Computed values

Crystal, Symmetry, Case, Theory, Plasma frequency of the Drude term [eV], observed
Mg-Au-Ga compound MgAuGa, No. 189, -, "r2SCAN, from the optical spectrum", 5.90, -
Sc2NF2, No. 164, "wavelength: 633, thickness: 10", "PBE, from the optical spectrum", 3.73, -
Ba-In compound BaIn6, No. 65, "wavelength: 633, thickness: 10", "PBEsol, from the optical spectrum", 5.48, -
BaNi2S2, I4/mmm, -, "r2SCAN, from the optical spectrum", 1.21, -
HfP2 (hafnium phosphide), No. 62, -, "r2SCAN, from the optical spectrum", 2.10, -
MgCuGe (magnesium copper germanide), No. 216, -, "r2SCAN, from the optical spectrum", 7.10, -
CsInI3, Pm-3m, -, "r2SCAN+rVV10, from the optical spectrum", 2.90, -
Ca2NiIrN2 (calcium nickel iridium nitride), No. 139, -, "r2SCAN+rVV10, from the optical spectrum", 5.03, -
Pd-Cu-Al compound Pd3CuAl6, No. 164, -, "r2SCAN, from the optical spectrum", 6.86, -
1T-TaS2, P-3m1, -, "r2SCAN, from the optical spectrum", 4.82, "TaS2 (P63/mmc): plasma energy = 2.98 eV (single crystal, in the basal plane, in-plane reflectivity)"
Y4PtTe3 (yttrium platinum telluride), No. 221, -, "r2SCAN+rVV10, from the optical spectrum", 3.42, -
BaN2 (barium nitride), No. 136, -, "r2SCAN+D3, from the optical spectrum", 4.15, -
Zr-Nb compound Zr2Nb3, No. 139, "wavelength: 633, thickness: 10", "PBE, from the optical spectrum", 6.16, -
ZrSiTe, No. 129, "wavelength: 633, thickness: 10", "PBE, from the optical spectrum", 3.33, -
Pd-Hg-Tl compound Pd2HgTl, No. 225, "wavelength: 633, thickness: 10", "PBEsol, from the optical spectrum", 7.17, -
Ir-Sn compound IrSn, No. 198, "wavelength: 633, thickness: 10", "PBEsol, from the optical spectrum", 1.50, -
CeMg2Si2-type BaPd2As2, -, -, "r2SCAN, from the optical spectrum", 4.23, -
LuPtSi (lutetium platinum silicide), No. 187, "wavelength: 633, thickness: 10", "PBEsol, from the optical spectrum", 5.35, -
Li-Hg-Bi compound Li6HgBi, No. 166, "wavelength: 555, thickness: 10", "PBEsol, from the optical spectrum", 4.79, -
Mg-Pt-Al compound MgPtAl, No. 216, -, "r2SCAN, from the optical spectrum", 7.36, -
Na-Tl-Bi compound NaTl2Bi, No. 225, "wavelength: 300, thickness: 10", "PBEsol, from the optical spectrum", 2.10, -
Lu-Hg compound LuHg2, No. 191, -, "r2SCAN+rVV10, from the optical spectrum", 6.31, -
Ba2MgGe2 (barium magnesium germanide), No. 127, -, "r2SCAN, from the optical spectrum", 2.14, -
YOs2Si2 (yttrium osmium silicide), No. 139, -, "r2SCAN+rVV10, from the optical spectrum", 4.84, -
oP10-CrB4, -, -, "r2SCAN, from the optical spectrum", 2.20, -
InTe2 (indium telluride), No. 164, -, "r2SCAN+rVV10, from the optical spectrum", 5.69, -
Cs-Pt-Bi compound CsPt2Bi2, No. 139, -, "r2SCAN+rVV10, from the optical spectrum", 4.41, -
LuTe3 (lutetium telluride), No. 63, -, "r2SCAN+rVV10, from the optical spectrum", 6.09, -
MgHg, Pm-3m, "wavelength: 633, thickness: 10", "PBE, from the optical spectrum", 9.85, -
AcSbTe, No. 129, -, "r2SCAN, from the optical spectrum", 4.23, -
CaPt2Si2 (calcium platinum silicide), No. 139, "wavelength: 633, thickness: 10", "PBEsol, from the optical spectrum", 5.15, -
Na11Ni4Ga2Al, P-4m2, "wavelength: 555, thickness: 10", "r2SCAN+rVV10, from the optical spectrum", 4.01, -